SrAs2O6 [P-31m] was studied in DFT (PBEsol), where its volume equals 12.6 Å³/atom. Within DFT (PBE), CaPbS₂ [P4/mmm] is found to have a volume of 25.3 Å³/atom. Measurements on unstrained MgS (Fm-3m) find a volume of 17.61 Å³/atom (diffraction). Within MS2, B1 MgS (ε_biax = +1% in the (001) plane) is found to have a volume of 17.7 Å³/atom. Within DFT (PBEsol), PtCuAl4 [I422] is found to have a volume of 15.3 Å³/atom. When YPS4 (I41/acd) is measured, the volume is 22.47 Å³/atom (diffraction). Within PET-MAD-S 1.6 (machine-learned potential), YPS₄ [I4̄] is found to have a volume of 24.3 Å³/atom. HfNi₂Si₂ [I4/mmm] was studied in PET-OMAD-S (machine-learned potential), where its volume equals 13.3 Å³/atom. YNi2B2C [I4/mmm] (-3% biaxial strain in the (001) plane) was studied in MACE-MPA-0 (machine-learned potential), where its volume equals 10.5 Å³/atom. As measured, Be2C (Fm-3m) has a volume of 6.77 Å³/atom (diffraction). Be2C [Fm-3m] was studied in DFT (PBEsol), where its volume equals 6.7 Å³/atom. As measured, unstrained GeTe (Fm-3m) has a volume of 27.27 Å³/atom (diffraction). alpha-GeTe (uniaxial strain ε = -3% along [11̄00]) was studied in DFT (PBE), where its volume equals 29.0 Å³/atom. In experiments on CaSi2 (P-3m1), the volume is 22.25 Å³/atom (diffraction). Within rev-vdW-DF2, 3R-CaSi₂ [R3̄m] is found to have a volume of 22.2 Å³/atom. As measured, unstrained ZnO (P63mc) has a volume of 11.90 Å³/atom (293 K, diffraction). Within Tersoff (force field), zinc-blende ZnO (uniaxial strain ε = +1.2% along [110]) is found to have a volume of 11.8 Å³/atom. Within DFT (PBEsol), AlAg [R3̄m] is found to have a volume of 16.2 Å³/atom.